- β-InSe [P6₃/mmc, No. 194]: r2SCAN+D3(BJ) computed band gap 0.82 eV [expt.: band gap 1.34 eV (single crystal, 17 K, optical absorption edge)]